Simulation summary

We ran PBEsol on Mg₂O₄Si (#164) (-2.4% (0001) biaxial strain) and found that its mean atomic volume is 10 Å3/atom. Experiment gives unstrained Mg2O4Si (Pnma) a volume of 10.36 Å³/atom (295 K, diffraction).